Task: estimate the GGA-PBEsol result for HfTiSi2S8 [I-4m2] (uniaxially strained by -1.5% along [100]).
Answer: volume per atom 19.5 A^3/atom

Q: What does r²SCAN give for BaTa2P2 [I4/mmm]?
A: The volume per atom is 22.1 A^3/atom.

Q: What does GGA-PBEsol give for KLiSe [P-6m2]?
A: The volume per atom is 25.4 A^3/atom.
As measured, KLiSe (P4/nmm) has a volume of 24.62 Å³/atom (diffraction).

Task: estimate the PBE0 result for ordered Ga0.75Al0.25As [R3m].
Answer: volume per atom 22.9 A^3/atom

Q: What does GFN1-xTB (tight binding) give for Ge2C3 [Imma]?
A: The volume per atom is 12.0 A^3/atom.

Task: estimate the vdW-DF3-opt1 result for LiAgB2O4 [I-4].
Answer: volume per atom 8.5 A^3/atom

Task: estimate the r2SCAN+D3(BJ) result for CaGeO3 perovskite [Pnma].
Answer: volume per atom 10.3 A^3/atom
Experimentally, it has a volume of 10.32 Å³/atom (diffraction).

Q: What does LDA give for La2PtPdP2 [P-6m2] (+2% biaxial strain in the (0001) plane)?
A: The volume per atom is 20.5 A^3/atom.

Q: What does rVV10 give for RhO2F6 [P-1]?
A: The volume per atom is 13.4 A^3/atom.
When it is measured, the volume is 12.90 Å³/atom (diffraction).

Q: What does r²SCAN give for SnGe5 [P3m1] (4.5 GPa)?
A: The volume per atom is 23.4 A^3/atom.

Task: estimate the r2SCAN+SOC result for Y2IrSi [Amm2] (+2% uniaxial strain along [001]).
Answer: volume per atom 22.1 A^3/atom

Q: What does PET-OMat-S (machine-learned potential) give for IrRhCdGa [F-43m]?
A: The volume per atom is 15.5 A^3/atom.

Q: What does PET-MAD-S 1.6 (machine-learned potential) give for NaCd2GaSe3S [Cm]?
A: The volume per atom is 26.8 A^3/atom.

Q: What does MACE-MPA-0 (machine-learned potential) give for PdNiSn4 [P4/mmm]?
A: The volume per atom is 22.5 A^3/atom.

Q: What does r2SCAN+D4 give for Ba2HgO2Br2 [C2/m]?
A: The volume per atom is 26.3 A^3/atom.

Task: estimate the rev-vdW-DF2 result for Mg3Hg3S4Te2 [P3m1].
Answer: volume per atom 27.9 A^3/atom

Q: What does LDA give for GaSnSe3 [P-31m]?
A: The volume per atom is 24.9 A^3/atom.

Task: estimate the PET-OMat-S+D3(BJ) (machine-learned potential) result for CsRbAu2Te2Se4 [C2] (uniaxially strained by +0.5% along [100]).
Answer: volume per atom 31.4 A^3/atom

Task: estimate the GGA-PBEsol result for CoPtSi2 [Pmn21].
Answer: volume per atom 13.2 A^3/atom

Q: What does r²SCAN give for chalcopyrite CdSnAs2 [I-42d] (+0.8% biaxial strain in the (110) plane)?
A: The volume per atom is 28.7 A^3/atom.

Q: What does r²SCAN give for Sr2GaNbO6 [Fm-3m]?
A: The volume per atom is 12.3 A^3/atom.

Q: What does HISS give for PtNiGe2Si2 [R-3m]?
A: The volume per atom is 15.3 A^3/atom.

Q: What does HISS give for TiWPtAl5 [Pmm2]?
A: The volume per atom is 14.9 A^3/atom.

Task: estimate the GGA-PBEsol result for SrSbH [P21/m].
Answer: volume per atom 24.9 A^3/atom

Q: What does rev-vdW-DF2 give for IrIn2 [P-62m]?
A: The volume per atom is 19.6 A^3/atom.

Task: estimate the r2SCAN+D3(BJ) result for HfSe2 [R-3m] (-1.5% biaxial strain in the (0001) plane).
Answer: volume per atom 25.1 A^3/atom

Q: What does vdW-DF-C09 give for CsNaHgSe2 [I-4m2]?
A: The volume per atom is 29.4 A^3/atom.

Q: What does PET-OMat-S (machine-learned potential) give for La10CuAu [I4/mmm]?
A: The volume per atom is 33.2 A^3/atom.

Task: estimate the GGA-PBEsol result for rutile RuO2 (ε_biax = +1.5% in the (110) plane).
Answer: volume per atom 10.5 A^3/atom
When unstrained RuO2 (P42/mnm) is measured, the volume is 10.45 Å³/atom (diffraction).

Q: What does r²SCAN give for ZrPtCuAl [F-43m]?
A: The volume per atom is 15.9 A^3/atom.

Q: What does r²SCAN give for Ta2HfMoP4 [Pmm2]?
A: The volume per atom is 16.0 A^3/atom.

Q: What does HSE06 give for Ni2In [Fd-3m]?
A: The volume per atom is 13.6 A^3/atom.
In experiments on Ni2In (P63/mmc), the volume is 13.56 Å³/atom (diffraction).